Computed values

SiSn [Pm$\bar{3}$m] was studied in GFN1-xTB (tight binding), where its ΔE relative to Amm2 equals 223.1 meV atom⁻¹.
Ta$_{3}$Se$_{8}$ [R$\bar{3}$] (in the unit cell of Ir$_{3}$Se$_{8}$) was studied in PBEsol, where its average DOS within approximately ±0.4 eV of the Fermi level equals 0.580 states/eV per atom.
Within rigid-ion Morse (force field), Sn$_{3}$GeO$_{8}$ [C2/m] (+1% biaxial strain parallel to (001)) is found to have a cell volume per atom of 11 Å³/atom.
Within Tersoff (force field), SiGe [R$\bar{3}$m] is found to have a bulk modulus B of 86 GPa.
GaAlN2 [P3m1] (+2% uniaxial strain along [0001]) was studied in revPBE+D3(BJ), where its cell volume per atom equals 11 Å³/atom.
Within PBE, a sheet of SnTaSe4 is found to have a work function φ of 5.3 eV.
Ni3AuCu2Sn2 [Pm] (+1.2% biaxial strain in the (001) plane) was studied in PBEsol, where its cell volume per atom equals 14 Å³/atom.
MoNi$_{2}$Cu [P$\bar{6}$m2] was studied in WC, where its average DOS within approximately ±0.2 eV of the Fermi level equals 0.953 states/eV per atom and its average electron speed at the Fermi level equals 3.377 10⁵ m/s.
Cs4RhAuC4 [P-3m1] was studied in PET-OMat-S (machine-learned potential) (remark: without LO-TO splitting), where its ω$_{max}$(Γ) equals 1776 1/cm.
Within PBEsol, LuAuGe [P6$_{3}$mc] (uniaxial strain ε = -1% along [0001]) (remark: doubtful) is found to have an average DOS within approximately ±0.2 eV of the Fermi level of 0.156 states/eV per atom.
Within SCAN, cubic SrZrO3 [Pm-3m] (remark: doubtful) is found to have a directional harmonic mean hole mass ⟨1/m$_{h}$*⟩⁻¹ of 1.300 m₀.
Within GW (G0W0 from PBE), MgZnO$_{2}$ [P3m1] (+2% biaxial strain parallel to (10$\bar{1}$0)) is found to have a calculated direct gap E$_{g}$,dir of 3.221 eV. When MgZnO2 (alloy, P63mc) is measured, the band gap is 4.5 eV (film).
Within PBEsol, HfNb$_{2}$MoN$_{4}$ [P2/m] (+2% biaxial strain parallel to (001)) is found to have a longest Nb–X distance (X = first-shell neighbor) of 2.242 Å and a strain component in the direction normal to (001) of -0.921 %.
SnSiO4 [P63] was studied in PBEsol, where its directional harmonic mean hole mass ⟨1/m$_{h}$*⟩⁻¹ equals 3.017 m₀.
In$_{3}$Ga$_{3}$WO$_{12}$ [R3] (+2% biaxial strain in (0001), no Poisson relaxation) was studied in HSE06@PBE, where its calculated E$_{g}$ equals 3.1 eV.
Within EAM (force field), FeCo$_{3}$ [Pmm2] (-3% biaxial strain parallel to (010)) is found to have a strain-induced change in total energy of 23.91 meV atom⁻¹ and a mean in-plane stress σ$_{∥}$ (positive = tensile) of -12.62 GPa.
Within RPBE+D3, Ag$_{2}$CuClBr$_{2}$ [P3m1] is found to have a calculated direct gap E$_{g}$,dir of 0.230 eV.
ZnHgSSe [Pmm2] (-1.5% biaxial strain parallel to (001)) was studied in r²SCAN, where its cell volume per atom equals 24 Å³/atom.
Within PBEsol, fcc Fe is found to have an average DOS within approximately ±0.2 eV of the Fermi level of 1.617 states/eV per atom, an average electron speed at the Fermi level of 3.636 10⁵ m/s, a spin polarisation in the vicinity of the Fermi level of 7.00 % and a largest atomic spin magnetic moment of 0.939 μB. Experimentally, it has an ordered moment of 0.7 μB (fcc, for Fe, metastable fcc phase).
trigonal Ge3SSeTe [P3m1, trigonal] was studied in WC, where its calculated E$_{g}$ equals 0.3 eV.
Within PBEsol, InGaO3 [R3c] (-0.8% biaxial strain in the (0001) plane) (remark: without LO-TO splitting) is found to have an ω$_{max}$(Γ) of 642 1/cm.
Within PET-OMAD-S (machine-learned potential), Sn$_{3}$Si$_{5}$ [R3m] is found to have a lowest ω$_{opt}$(Γ) (< 0 if imaginary) of 36.55 1/cm.
Cs$_{2}$AgCrCl$_{6}$ [P$\bar{3}$m1] (uniaxial strain ε = +2% along [11$\bar{2}$0]) was studied in PBE, where its largest atomic spin magnetic moment equals 2.867 μB, its strain-induced change in total energy equals 0.469 meV atom⁻¹ and its uniaxial stress σ (positive in tension) equals 0.310 GPa.
Within PET-OMAD-S (machine-learned potential), PtAu [P4/mmm] (+1% biaxial strain parallel to (110)) (remark: without LO-TO splitting) is found to have an ω$_{max}$(Γ) of 173 1/cm.
K2PdF4 [I4/mmm] was studied in vdW-DF-cx, where its cell volume per atom equals 17 Å³/atom.
ThFeSe$_{3}$ [Cmcm] was studied in HSE06, where its calculated direct gap E$_{g}$,dir equals 1.382 eV.
wurtzite GaN [P63mc] (+2.4% uniaxial strain along [1-100]) was studied in PBEsol, where its cell volume per atom equals 12 Å³/atom. As measured, unstrained GaN (P63mc) has a volume of 11.52 Å³/atom (diffraction).
K$_{4}$Cl$_{3}$Br [Pmmm] (+2.4% biaxial strain parallel to (010)) was studied in HSE06@PBE, where its calculated direct gap E$_{g}$,dir equals 5.983 eV.
Within PET-OMAD-S (machine-learned potential), WNi2Al [Fm-3m] (at 16 GPa) is found to have a lowest ω$_{opt}$(Γ) (< 0 if imaginary) of 170.3 1/cm.
MnCoNi$_{2}$ [Pmmm] (uniaxial strain ε = -3.6% along [100]) was studied in WC, where its average DOS within approximately ±0.4 eV of the Fermi level equals 1.307 states/eV per atom and its largest atomic spin magnetic moment equals 2.578 μB.
MgCdZnO$_{3}$ [P3m1] (uniaxial strain ε = +3% along [0001]) was studied in PET-OMAD-S (machine-learned potential), where its strain-induced change in total energy equals 6.195 meV atom⁻¹ and its uniaxial stress σ (positive in tension) equals 5.152 GPa.
Ta2S5 [Pmmn] was studied in MACE-MPA-0 (machine-learned potential) (remark: doubtful: it relaxed to a cell whose proportions differ from the given one's by over 8%), where its ΔE relative to Pmm2 equals -90.61 meV atom⁻¹.